Simulation summary

r²SCAN predicts that RbNaPbF6 [P312] has a volume per atom of 19.6 Å³ per atom.
r²SCAN gives EuOsRhB2 (europium osmium rhodium boride) [F222] a volume per atom of 15.0 Å³ per atom.
r2SCAN+rVV10 gives Na3ThBr7 (sodium thorium bromide) [Cm] a volume per atom of 33.3 Å³ per atom.
r²SCAN predicts that bismuth dioxide [R3m] has a volume per atom of 14.0 Å³ per atom. As measured, BiO2 (P21/m) has a volume of 23.80 Å³/atom (298 K, diffraction).
r²SCAN gives the V-Pt-Al compound VPtAl2 [P4/mmm] a volume per atom of 14.5 Å³ per atom.
r²SCAN gives Mn3P (manganese phosphide) [Cmcm] a volume per atom of 12.9 Å³ per atom. In experiments on Mn3P (I-4), the volume is 12.13 Å³/atom (diffraction).
r2SCAN+rVV10 predicts that Li4Dy3TmTe8 (lithium dysprosium thulium telluride) [R-3m] has a volume per atom of 28.1 Å³ per atom.
r2SCAN+rVV10 predicts that C14H17ClN2 [P-1] has a volume per atom of 8.9 Å³ per atom.
r2SCAN+rVV10 gives F2 S1 Si1 [Pnna] a volume per atom of 18.3 Å³ per atom.
r²SCAN predicts that the Y-Pt-Zn compound YPtZn11 [C2/m] has a volume per atom of 15.3 Å³ per atom.
r2SCAN+rVV10 gives Ce1 Rb1 Se1 Te1 [R3m] a volume per atom of 36.2 Å³ per atom.
r²SCAN predicts that CuAl2-type iron distannide has a volume per atom of 19.2 Å³ per atom. Experimentally, it has a volume of 18.92 Å³/atom (295 K, diffraction).
r²SCAN predicts that YScMgAg [P4mm] has a volume per atom of 23.6 Å³ per atom.
r²SCAN gives Pd3Cu2Au2 [C2/m] a volume per atom of 14.7 Å³ per atom.
r²SCAN predicts that UIr2Ge2 (uranium iridium germanide) [P4/nmm] has a volume per atom of 17.9 Å³ per atom.
r²SCAN gives Y2CoGe [Amm2] a volume per atom of 22.1 Å³ per atom.
r²SCAN predicts that the Sr-Cu-Ga compound Sr3Cu3Ga [C2/m] has a volume per atom of 26.4 Å³ per atom.
r²SCAN gives Fe2Pt3Cu [P4/mmm] a volume per atom of 13.8 Å³ per atom.
r²SCAN gives the Fe-Pd-Pt compound Fe6Pd12Pt [R-3] a volume per atom of 14.3 Å³ per atom.
r2SCAN+rVV10 predicts that ordered K1.5Na0.5Se [Ibam] has a volume per atom of 32.0 Å³ per atom.
r2SCAN+U predicts that Sr3Ca5Mn8O24 [P4/mmm] has a volume per atom of 10.6 Å³ per atom.
r²SCAN predicts that As3 S4 Y8 [C2/m] has a volume per atom of 23.8 Å³ per atom.
r²SCAN gives Co21Sn2B6 (cobalt tin boride) [Fm-3m] a volume per atom of 10.0 Å³ per atom.
r²SCAN gives LaAc3Al4O12 (lanthanum actinium aluminum oxide) [R-3m] a volume per atom of 11.4 Å³ per atom.